Computed values

Ag5Se2Cl in C2/m, no. 12, +0.8% biaxial strain in the (001) plane
functional: r2SCAN0
calculated minimum vertical band gap: 3.226 eV

RbHg2AlTe4 in I222, no. 23
functional: rSCAN
calculated minimum vertical band gap: 1.556 eV

TiSHI in R3m, no. 160
functional: DSH
calculated minimum vertical band gap: 2.275 eV
50th-percentile optical transition energy: 4.623 eV

In5GaP5As in P3m1
functional: HSE06
calculated minimum vertical band gap: 0.948 eV

LiBi4Nb3O14 in C2/c, no. 15, +4.5% shear strain between [001] and [010]
functional: vdW-DF3-opt1
calculated minimum vertical band gap: 3.018 eV
lab value: unstrained LiBi4Nb3O14 (C2/c): band gap = 3.0 eV

InGaB4As6 in Cm, no. 8, -1% uniaxial strain along [001]
functional: HSE06
calculated minimum vertical band gap: 1.072 eV
E(ε) − E(0): 1.247 meV/atom
axial stress under uniaxial loading (tensile positive): -2.239 GPa

C20H18 in C2
functional: rVV10
calculated minimum vertical band gap: 3.029 eV

La2CCl2 in P-3m1, no. 164
functional: LDA
calculated minimum vertical band gap: 0.406 eV

SiO2 in P1, no. 1
functional: PBEsol
calculated minimum vertical band gap: 5.734 eV
lab value: SiO2 (P42/mnm): optical gap = 8.75 eV (single crystal, 290 K, optical absorption threshold)

MgCd2Zn2O5 in P1, no. 1, -3% biaxial strain in the (001) plane
functional: HSE06
calculated minimum vertical band gap: 1.915 eV

InAl3P2SbAs in Cm, -1% biaxial strain in the (100) plane
functional: PBEsol
calculated minimum vertical band gap: 0.900 eV

Ca2LaAuSe4 in Cmmm, no. 65
functional: HSE12s
calculated minimum vertical band gap: 2.323 eV